When ordered Ba$_{0.5}$Sr$_{0.5}$PtGe$_3$ in No. 38 (-0.5% [001] uniaxial strain) is calculated with r²SCAN, the density of states within about 0.2 eV of the Fermi level is 0.319 states/eV per atom.

When HfMg$_2$O$_4$ in No. 12 is calculated with r²SCAN (remark: without LO-TO splitting), the top optical phonon is 735 cm⁻¹.

We ran r²SCAN on CsK2Tl2H5 in C2/m and found that its calculated smallest direct gap is 1.135 eV.

When Y2NBi in P4/nmm (-1% biaxial strain in the (110) plane) is calculated with r²SCAN, the lattice constant a is 4.530 Å, the lattice constant c is 8.972 Å, the density is 7.230 g/cm³, the mean distance to the nearest neighbour is 2.488 Å, the shortest distance from Bi to its first shell of neighbours is 3.184 Å and the longest distance from Bi to its first shell of neighbours is 3.855 Å.

We ran HSE06 on Au2ZnGa2 in P-3m1 (on the lattice of Pt2ZnGa2) and found that its calculated band gap is 0.0 eV.

When KNaAsH in P3m1 is calculated with PBEsol, the energy of formation is -0.3 eV per atom.

We ran LDA on ordered Si$_{0.5}$Sn$_{0.5}$ in No. 186 and found that its lowest optical phonon at the zone centre (negative if imaginary) is 37.44 cm⁻¹.

We ran HSE06 on ordered In$_{0.5}$Al$_{0.5}$Sb in No. 156 (-2.25% biaxial (0001) strain at constant perpendicular cell length) and found that its calculated band gap is 1.2 eV.

We ran HSE06 on corundum O$_3$V$_2$ (-1% (10-10) biaxial strain) (remark: doubtful) and found that its volume is 10 Å³ per atom. In the lab, unstrained O3V2 (R-3c) shows a volume of 9.88 Å³/atom (diffraction).

We ran HSE06 on HfNbMo2 in Pm and found that its density of states within about 0.2 eV of the Fermi level is 0.793 states/eV per atom and its mean Fermi velocity is 4.866 10⁵ m/s.

We ran PET-OMAD-S (machine-learned potential) on CuGeZn$_2$ in No. 25 (remark: doubtful: it relaxed to a cell whose proportions differ from the given one's by over 8%) and found that its energy of formation is 0.1 eV per atom.

When BaCu$_2$O$_2$ in No. 141 (under +1.5% shear between [100] and [001]) is calculated with HSE06, the lowest optical phonon at the zone centre (negative if imaginary) is 59.38 cm⁻¹.

When 1T-SiTe$_2$ (+1% [11-20] uniaxial strain) is calculated with rVV10 (remark: without LO-TO splitting), the top optical phonon is 268 cm⁻¹.

When ZnTiN2 in P3m1 is calculated with B1WC, the calculated smallest direct gap is 2.515 eV.

When AuIn$_2$SbTe$_2$ in No. 119 (same cell size and shape as AgIn$_2$SbTe$_2$) is calculated with PET-OMAD-S (machine-learned potential) (remark: without LO-TO splitting), the top optical phonon is 174 cm⁻¹.

We ran PBEsol on LaYAg2 in Amm2 and found that its density of states within about 0.2 eV of the Fermi level is 1.007 states/eV per atom, its mean Fermi velocity is 2.582 10⁵ m/s, its shear modulus (Hill average) is 9.80 GPa, its Young's modulus (Hill average) is 27.89 GPa, its Drude plasma energy (mean over directions) is 3.172 eV and its resistivity times mean free path, ρλ (mean over directions) is 16.58 10⁻¹⁶ Ω m².

We ran SevenNet-0 (machine-learned potential) on Ta2TiB6 in P6/mmm and found that its energy of formation is -0.9 eV per atom.

We ran PBEsol on Pd$_2$Pt in No. 63 and found that its volume is 15 Å³ per atom.

We ran PET-OMAD-S (machine-learned potential) on CuMgZn$_2$ in No. 123 and found that its shear modulus (Hill average) is 31.10 GPa, its Young's modulus (Hill average) is 82.46 GPa, its elastic constant C11 is 97.56 GPa, its elastic constant C12 is 82.94 GPa, its elastic constant C13 is 70.28 GPa and its elastic constant C33 is 81.24 GPa.

We ran GW (G0W0 from r2SCAN) on Ag$_2$BGaS$_4$ in No. 82 and found that its calculated band gap is 2.8 eV.

We ran LDA on CoPdPt$_2$ in No. 2 and found that its net moment is 0.7 μB per atom.

When Lu2InBiO6 in R3 is calculated with r2SCAN+rVV10, the volume is 14 Å³ per atom.

When ordered Mg$_{0.5}$Zn$_{0.5}$O in No. 160 (+3.6% (10-10) biaxial strain) is calculated with GW (G0W0 from r2SCAN), the calculated smallest direct gap is 3.379 eV. Experiment gives Mg0.5Zn0.5O (alloy, P63mc) a band gap of 4.5 eV (film).

We ran SOGGA on Cu$_4$InLa in No. 216 and found that its energy of formation is -0.2 eV per atom.

We ran HSE06 on ordered MgSe$_{0.5}$Te$_{0.5}$ in No. 160 (-3.6% biaxial (0001) strain at constant perpendicular cell length) and found that its calculated band gap is 2.6 eV.

When BiF$_6$Na in No. 148 is calculated with r²SCAN (remark: doubtful), the lattice constant a is 5.237 Å and the lattice constant c is 15.38 Å. In the lab, it shows a = 5.47 Å (powder).

When wurtzite BP (+1.5% (10-10) biaxial strain) is calculated with r2SCAN+D3(BJ), the volume is 12 Å³ per atom. Measurements on unstrained BP (F-43m) find a volume of 11.68 Å³/atom (diffraction).

We ran r²SCAN on ordered In$_{0.5}$Ga$_{0.5}$As$_{0.5}$Sb$_{0.5}$ in No. 25 and found that its longest distance from Ga to its first shell of neighbours is 2.645 Å.

When In$_3$SnSr$_2$ in No. 8 is calculated with AM05, the density of states within about 0.2 eV of the Fermi level is 0.430 states/eV per atom.

When Al$_2$CuMo in No. 123 is calculated with SevenNet-l3i5 (machine-learned potential), the energy of formation is -0.2 eV per atom.

When BaIrO$_6$Sn in No. 149 is calculated with MACE-MPA-0 (machine-learned potential) (remark: not the ground state; without LO-TO splitting), the top optical phonon is 623 cm⁻¹.

When Ba$_5$Se$_4$SrTe$_2$ in No. 12 is calculated with HSE06, the density is 4.928 g/cm³, the mean distance to the nearest neighbour is 3.311 Å, the lattice constant a is 24.72 Å, the lattice constant b is 4.737 Å, the lattice constant c is 8.209 Å and the β of the conventional cell is 109.4 °.